1. MgCuZn2O4 [I-42m]: MACE-MPA-0 (machine-learned potential) single-crystal elastic constant C44 51.12 GPa, ν (Hill average) 0.388
2. CdMnSe2 [Cm]: GGA-PBEsol V/N 25.8 Å3/atom
3. C24H16 [P21], at 2 GPa: r2SCAN+D3(BJ) V/N 8.1 Å3/atom [experiment: C24H16 (P21) at ambient pressure: volume = 9.31 Å³/atom (293 K, diffraction)]
4. MnCo2Ge [Fm-3m], +3% biaxial strain in the (001) plane: LDA electronic density of states near the Fermi level (within about 0.2 eV) 0.427 states/eV per atom, average Fermi velocity 3.970 10⁵ m/s, spin polarization ratio near the Fermi energy 49.11 %, largest on-site spin moment 2.939 μ_B, magnetocrystalline anisotropy energy (MAE, easy axis positive) -0.030 meV/atom, magneto-crystalline anisotropy energy (MAE) per volume (positive values favour an easy axis) -0.430 MJ/m³ [experiment: unstrained MnCo2Ge (Fm-3m): ordered moment = 3.25 μB (for Mn, XMCD)]
5. Mn₈Sn [I4/mmm, no. 139], -1% uniaxial deformation along [001]: PET-OMat-S (machine-learned potential) elastic strain energy 0.437 meV/atom, uniaxial stress (tension positive) -1.243 GPa
6. C2H6Cl5TaS [Cmc21]: SevenNet-0+D3(BJ) (machine-learned potential) (remark: without LO-TO splitting) maximum zone-center phonon frequency (no LO-TO splitting) 3052 cm^-1
7. Ti₃VFe₄ [P4/mmm, no. 123]: AM05 (remark: doubtful: it includes the strain energy of another functional's geometry) ΔEf -0.38 eV per atom
8. Ba2Si3O8 [P21], -0.75% biaxial strain in the (001) plane: GGA-PBEsol electron band mass 0.45 m_0
9. YPt3Ge [P4mm]: HSE electronic density of states near the Fermi level (within about 0.2 eV) 0.336 states/eV per atom, G_Hill 55.86 GPa, Hill-averaged Young's modulus 147.3 GPa, single-crystal elastic constant C11 215.3 GPa, single-crystal elastic constant C12 105.1 GPa, single-crystal elastic constant C13 91.60 GPa
10. AlAu7 [P2/m]: SevenNet-0 (machine-learned potential) bulk modulus 131 GPa
11. YZr₂Au₃ [P4/mmm, no. 123]: OFR2 ΔEf -0.61 eV per atom
12. PdP₂ [Pa-3, no. 205]: GGA-PBEsol ΔEf -0.49 eV per atom
13. Fe3Al2B2 [Cmmm]: MACE-MPA-0 (machine-learned potential) V/N 9.6 Å3/atom
14. Mn₄N [Pm-3m, no. 221], -0.8% uniaxial deformation along [111]: LDA electronic density of states near the Fermi level (within about 0.2 eV) 0.918 states/eV per atom, spin polarization ratio near the Fermi energy 54.43 %, largest on-site spin moment 2.599 μ_B, elastic strain energy 0.790 meV/atom, uniaxial stress (tension positive) -3.312 GPa [experiment: unstrained Mn4N (ε, Pm-3m): ordered moment = 3.85 μB (for Mn, 77 K, Mn I site, neutron diffraction)]
15. C₁₈H₁₀Cl₂O₂S₂ [P-1, no. 2], -2.4% uniaxial deformation along [100]: HISS calculated bandgap energy 2.22 eV [experiment: unstrained C18H10Cl2O2S2 (P-1): optical gap = 2.08 eV (295 K, optical spectroscopy)]
16. La₂Au₃Al₄Ge [P-4m2, no. 115], -3% uniaxial deformation along [100]: vdW-DF-cx electronic density of states near the Fermi level (within about 0.2 eV) 0.387 states/eV per atom